DFT results

r²SCAN gives hcp hafnium (+2.25% shear strain between [1-100] and [11-20]) a min. optical phonon freq. at Γ (imag. as negative) of 86.94 cm⁻¹.
PBE predicts that diyttrium carbide (No. 166) has a mean density of states in a window of roughly ±0.2 eV centred on EF of 0.922 states/eV per atom, an average vF of 2.185 10⁵ m/s, an orientationally averaged unscreened plasma frequency of 2.602 eV, an unscreened plasma energy in the basal plane of 2.914 eV, an intraband plasma frequency ωp (E ∥ c) of 1.823 eV and a (ρλ)_avg over directions of 17.70 10⁻¹⁶ Ω m².
PBEsol predicts that IrNb (No. 51) has a min. optical phonon freq. at Γ (imag. as negative) of 70.69 cm⁻¹.
As measured, ZnSe (F-43m) has a volume of 22.55 Å³/atom (diffraction). PBE gives zinc-blende ZnSe a cell volume per atom of 24 A^3/atom.
Measurements on BeK4P2 (R-3m) find a volume of 32.36 Å³/atom (diffraction). PET-OMat-S (machine-learned potential) gives BeK4P2 (No. 166) a cell volume per atom of 33 A^3/atom.
As measured, AuGeY (P63mc) has a volume of 20.52 Å³/atom (diffraction). PBE predicts that AuGeY (No. 186) has a cell volume per atom of 21 A^3/atom.
PBEsol gives Ta (Im-3m) (-1.5% biaxial strain in the (001) plane) an in-plane ρλ product of 4.008 10⁻¹⁶ Ω m², a product of resistivity and electron mean free path along the c direction of 4.270 10⁻¹⁶ Ω m², a strain energy Es of 6.351 meV per atom and a half-trace of the in-plane stress tensor (compression negative) of -4.035 GPa.
LDA predicts that zircon-type lutetium orthovanadate has a hole effective mass mh* harmonically averaged over directions of 8.509 m₀.